Simulation summary

trigonal W2Si (P-31m, no. 162), +2% biaxial strain in the (0001) plane, other dimensions held by r2SCAN => N(E) within ~0.2 eV of E_F 0.423 states/eV per atom, total energy per atom referenced to zero strain 15.99 meV atom⁻¹, ⟨σ_∥⟩ (tension positive) 6.863 GPa
tetragonal Fe6Ga2N (P4/mmm, no. 123) by r2SCAN => N(E) within ~0.2 eV of E_F 0.516 states/eV per atom, electron spin polarization in an energy window around E_F -47.08 %, maximum local spin moment 2.702 Bohr magnetons
orthorhombic USb2 (uranium diantimonide) (Pnma, no. 62) by r2SCAN => N(E) within ~0.4 eV of E_F 0.816 states/eV per atom, maximum local spin moment 2.415 Bohr magnetons; vs lab value: USb2 (P4/nmm): ordered moment = 1.88 μB (for U)
cubic CoCu3 (Pm-3m, no. 221) by EAM (force field) => cell volume per atom 11.6 Å3/atom
orthorhombic BaNb2O6 (barium metaniobate) (Pmma, no. 51), -0.8% biaxial strain in the (010) plane by HSE06 => computed band gap 3.27 eV; vs lab value: unstrained BaNb2O6 (C2221): band gap = 3.84 eV (powder, diffuse reflectance)
tetragonal TaPd (P4/nmm, no. 129), +1.5% biaxial strain in the (001) plane by EAM (force field) => total energy per atom referenced to zero strain 2.266 meV atom⁻¹, ⟨σ_∥⟩ (tension positive) 1.450 GPa
tetragonal Mg3SnSe2Te2 (P4/mmm, no. 123) by r2SCAN => crystal density 4.942 g/cm³, mean NN distance 2.835 Å, a-axis length 4.204 Å, c-axis lattice parameter 11.50 Å, ⟨d_NN⟩ (Mg site, 6-fold coordination) 2.928 Å
monoclinic Cu2SiS3, +1.5% biaxial strain in the (001) plane by HSE12 => computed band gap 2.91 eV; vs lab value: unstrained Cu2SiS3 (Cc): band gap = 2.56 eV (powder)
cubic CsLiLaRuO6 (F-43m, no. 216) by MACE-MPA-0 (machine-learned potential) => cell volume per atom 15.9 Å3/atom
hexagonal BaF2 (barium fluoride) (P63/mmc, no. 194), at 12 GPa by HSE06+BSE => reflectivity R(λ = 589 nm) 7.559 %, optical constant n at 589 nm 1.758, optical constant n at 193 nm 2.030, 193 nm extinction coefficient 0.000; vs lab value: BaF2 (cubic, Fm-3m) at ambient pressure: refractive index = 1.475 (at 589 nm)
tetragonal USbTe (P4/nmm, no. 129) by HSE03 => maximum local spin moment 2.671 Bohr magnetons; vs lab value: ordered moment = 1.93 μB (tetragonal P4/nmm, single crystal, for U, magnetization)
hexagonal RbCdCO3H (P-6m2, no. 187) by PBEsol (remark: doubtful) => hole effective mass (harmonic mean over directions) 3.761 mₑ
PbHg2ZnTe4 (I-4) by r2SCAN => computed direct band gap 1.263 eV
monoclinic Sr2TeSeV4O16 (C2/m, no. 12), at 3 GPa by r2SCAN => conduction-band effective mass 1.16 mₑ
rock-salt calcium oxide by PBEsol => Hill-averaged Poisson ratio 0.219, v_L (polycrystal) 8.055 km s⁻¹, polycrystalline transverse sound velocity 4.833 km s⁻¹, θ_D^el 667.8 K; vs lab value: Poisson's ratio = 0.218 (rock salt, 298 K, Hill average of single-crystal constants, pulse ultrasonics), longitudinal speed of sound = 8.118 km/s (rock salt, 298 K, Hill average of single-crystal constants, ultrasonic pulse), transverse speed of sound = 4.739 km/s (rock salt, 273 K, Hill average of single-crystal constants, ultrasonic pulse), Debye temperature = 654 K (lime, from elastic constants)
monoclinic In2Ga4Te5Se (Cm, no. 8), +1.5% biaxial strain in the (010) plane by PET-MAD-S 1.6+D3(BJ) (machine-learned potential) => total energy per atom referenced to zero strain 2.001 meV atom⁻¹, ⟨σ_∥⟩ (tension positive) 0.671 GPa
beta-InSe (P63/mmc), +3.6% shear strain between [1-100] and [11-20] by rev-vdW-DF2 => total energy per atom referenced to zero strain 2.519 meV atom⁻¹, shearing stress (τ) 0.740 GPa
orthorhombic MgSiN2 (Pna21), +1.6% uniaxial strain along [001] by PET-OMat-S (machine-learned potential) => cell volume per atom 11.0 Å3/atom
rhombohedral KErO2 (R-3m, no. 166), +1.6% uniaxial strain along [0001] by PBEsol => magnetic moment 0.75 μB/atom
Ta7Fe (I4/mmm) by RPA@r²SCAN => heat of formation 0.01 eV/atom
Na2UO4 (Pbam), +1.5% shear strain between [010] and [100] by r2SCAN => hole effective mass (harmonic mean over directions) 3.319 mₑ, total energy per atom referenced to zero strain 0.290 meV atom⁻¹, shearing stress (τ) 0.449 GPa
C8H6CrS4 (P-1) by r²SCAN+rVV10 => conduction-band effective mass 1.76 mₑ
monoclinic CsHN2MoO9 (P21/c, no. 14) by r2SCAN => cell volume per atom 16.1 Å3/atom
tetragonal Ni4Ag3 (I4/mmm, no. 139) by PBEsol+DMFT => largest long-lived d-shell local moment in the paramagnetic state 0.367 Bohr magnetons, max. instantaneous d moment 1.019 Bohr magnetons, effective mass enhancement 2.545